DFT results

Al₂CS [I4̄2d]; evGW0@r2SCAN; calculated minimum direct band gap: 2.729 eV
filled β-cristobalite-type TaCsN₂; PBEsol; calculated minimum direct band gap: 2.168 eV [measured: band gap = 2.2 eV (powder, diffuse reflectance)]